{"formula": "ordered Ta0.5Nb0.5W", "sg": "F-43m, no. 216", "case": "under 12 GPa", "xc": "PET-OMAD-S (machine-learned potential)", "remark": "without LO-TO splitting", "highest phonon wavenumber at q = 0 (without LO–TO splitting) [cm⁻¹]": 247}
{"formula": "NbAs", "sg": "I41md", "xc": "MS2", "calculated band gap [eV]": 0.00, "expt.": "band gap 0 eV (metallic, no gap)"}
{"formula": "In4Al2As3Sb3", "sg": "P3m1, no. 156", "xc": "DFT (PBEsol)", "length of lattice vector a [Å]": 4.377, "c lattice constant [Å]": 21.41, "mass density [g/cm^3]": 5.157, "mean nearest-neighbor separation [Å]": 2.630, "d_min(Sb–first shell) [Å]": 2.662, "maximum first-shell Sb–neighbour separation r_max [Å]": 2.833}
{"formula": "Nb2O5 (niobium(V) oxide)", "sg": "Pmmn, no. 59", "xc": "DFT (LDA)", "formation energy from the elements [eV per atom]": -3.03, "expt.": "Nb2O5 (α, P2/m): formation enthalpy -1902 kJ/mol, or -2.8162 eV/atom (298 K)"}
{"formula": "TiCrC2", "sg": "R-3m, no. 166", "case": "ε_[0001] = -2.4%, uniaxial", "xc": "PET-OMat-S (machine-learned potential)", "atomic volume [A^3/atom]": 9.2}
{"formula": "TaTiSi2", "sg": "Cmmm, no. 65", "case": "(010) biaxial strain, ε = +0.8%", "xc": "PET-OMAD-S (machine-learned potential)", "atomic volume [A^3/atom]": 15.1}
{"formula": "Ca3InNiO6", "sg": "R-3c", "xc": "DFT (r2SCAN)", "magnetization M [μ_B/atom]": 0.09}
{"formula": "Zn2SeTe", "sg": "P3m1", "case": "+3% uniaxial strain along [0001]", "xc": "DFT (PBE)", "lowest optical-branch frequency at the BZ center (negative for an imaginary mode) [cm⁻¹]": 45.83}
{"formula": "AgAu2In", "sg": "F-43m, no. 216", "xc": "SevenNet-0 (machine-learned potential)", "remark": "without LO-TO splitting", "highest phonon wavenumber at q = 0 (without LO–TO splitting) [cm⁻¹]": 106}
{"formula": "Ge5Si", "sg": "P-3m1, no. 164", "xc": "GFN1-xTB (tight binding)", "calculated band gap [eV]": 0.00}
{"formula": "Ge2VPS5", "sg": "P3m1", "xc": "DFT (LDA)", "calculated band gap [eV]": 0.00}
{"formula": "PbAs2S4", "sg": "Pnma, no. 62", "xc": "DFT (PBE)", "me* [m_0]": 0.27}
{"formula": "CaSrZr2O6", "sg": "P4/mmm, no. 123", "case": "under 5 GPa", "xc": "DFT (PBEsol)", "change in cell volume [%]": -2.802}
{"formula": "Ga4Te2SeS", "sg": "P3m1, no. 156", "xc": "SevenNet-l3i5+D3(BJ) (machine-learned potential)", "G_Hill [GPa]": 9.78, "E_Hill [GPa]": 26.18, "single-crystal elastic constant C11 [GPa]": 59.14, "single-crystal elastic constant C12 [GPa]": 30.78, "single-crystal elastic constant C13 [GPa]": 15.62, "single-crystal elastic constant C33 [GPa]": 27.10}
{"formula": "ZrSiO4", "sg": "F-43m", "xc": "DFT (PBE)", "atomic volume [A^3/atom]": 23.8, "expt.": "ZrSiO4 (I41/amd): volume 10.97 Å³/atom (diffraction)"}
{"formula": "delta-Al3Ni2", "xc": "WC", "density of states N(E) averaged over approximately EF ± 0.2 eV [states/eV per atom]": 0.263}
{"formula": "Sr2HfGeO6", "sg": "Fm-3m", "xc": "HSE06@PBE", "calculated band gap [eV]": 6.43}
{"formula": "Si5C3Ge2", "sg": "Imm2, no. 44", "case": "(001) biaxial strain, ε = +1%", "xc": "DFT (r2SCAN)", "length of lattice vector a [Å]": 3.359, "lattice constant b [Å]": 17.18, "c lattice constant [Å]": 4.870, "mass density [g/cm^3]": 3.802, "mean nearest-neighbor separation [Å]": 2.017, "d_min(Ge–first shell) [Å]": 2.292}
{"formula": "TiSi5N8", "sg": "I-4, no. 82", "xc": "GFN1-xTB (tight binding)", "bulk modulus [GPa]": 200}
{"formula": "Cd3In", "sg": "Pm-3m, no. 221", "xc": "PET-OMat-S (machine-learned potential)", "remark": "without LO-TO splitting", "highest phonon wavenumber at q = 0 (without LO–TO splitting) [cm⁻¹]": 106}
{"formula": "double perovskite Cs2AgAsCl6", "xc": "DFT (PBEsol)", "orientationally averaged effective hole mass (harmonic average) [m_0]": 0.440}
{"formula": "InGaO3", "sg": "R-3, no. 148", "case": "ε_[11-20] = -4.5%, uniaxial", "xc": "HSE06@PBE", "calculated band gap [eV]": 3.00, "expt.": "unstrained InGaO3 (β-Ga2O3 type, C2/m): band gap 3.3 eV (approximate)"}
{"formula": "VTa2NbO8", "sg": "Cmm2, no. 35", "case": "(001) biaxial strain, ε = -1%", "xc": "DFT (LDA)", "magnetization M [μ_B/atom]": 0.25}
{"formula": "SiTa", "sg": "I-4m2, no. 119", "xc": "DFT (r2SCAN)", "atomic volume [A^3/atom]": 16.7}